{"compound": "BaY2ZnO5", "space_group": "Pnma", "method": "B3LYP", "remark": "of the electrons alone, at long wavelengths", "refraction index": 1.98, "optical anisotropy Δn": 0.0174}
{"compound": "spinel MnFe2O4", "method": "HSE06+D3", "remark": "D3 may have made this false; of the electrons alone, at long wavelengths", "refraction index": 2.32, "optical anisotropy Δn": 0.000, "experiment": "refractive index = 2.3 (jacobsite, at 589 nm)"}
{"compound": "La2Ti2O7", "space_group": "P21", "method": "r2SCAN", "remark": "of the electrons alone, at long wavelengths", "refraction index": 2.27, "optical anisotropy Δn": 0.110}
{"compound": "perovskite NdScO3", "method": "HSE06+D3", "remark": "of the electrons alone, at long wavelengths", "refraction index": 2.06, "optical anisotropy Δn": 0.0481, "experiment": "NdScO3 (Pnma): refractive index = 2.15 (film, ellipsometry at 400 nm)"}
{"compound": "BaNd2Ti3O10", "space_group": "P2_1/m", "system": "structure from r2SCAN with the rVV10 vdW correction", "method": "r2SCAN", "remark": "it relaxed far from the starting structure; of the electrons alone, at long wavelengths", "refraction index": 2.22, "optical anisotropy Δn": 0.0847}
{"compound": "LiNb3O8", "space_group": "P2_1/c", "method": "PBEsol", "remark": "of the electrons alone, at long wavelengths", "refraction index": 2.38, "optical anisotropy Δn": 0.107}
{"compound": "NbSbO4", "space_group": "Pna2_1", "method": "r²SCAN+D3", "remark": "of the electrons alone, at long wavelengths", "refraction index": 2.39, "optical anisotropy Δn": 0.0521, "experiment": "refractive index = 2.419 (stibiocolumbite, at 589 nm, middle principal value, natural mineral, may contain Ta)"}
{"compound": "BaSm2Ti4O12", "space_group": "Pm", "system": "r2SCAN-D4 optimized structure", "method": "r2SCAN", "remark": "of the electrons alone, at long wavelengths", "refraction index": 2.35, "optical anisotropy Δn": 0.0640}
{"compound": "ZnTe", "space_group": "F-43m", "system": "on the r2SCAN+rVV10 structure", "method": "r²SCAN+rVV10 with independent particles and G0W0's gap, at long wavelengths", "refraction index": 2.66, "optical anisotropy Δn": 0.000, "experiment": "refractive index = 3.06 (zincblende, single crystal, at 589 nm, 298 K)"}
{"compound": "mullite-type BiMn2O5", "method": "LDA", "remark": "of the electrons alone, at long wavelengths", "refraction index": 3.76, "optical anisotropy Δn": 0.373}
{"compound": "CaV2O6", "space_group": "C2/m", "method": "HSE06", "remark": "it relaxed far from the starting structure; of the electrons alone, at long wavelengths", "refraction index": 1.81, "optical anisotropy Δn": 0.183}
{"compound": "Sr2CuO2Br2", "space_group": "I4/mmm", "method": "HSEsol", "remark": "of the electrons alone, at long wavelengths", "refraction index": 1.99, "optical anisotropy Δn": 0.142}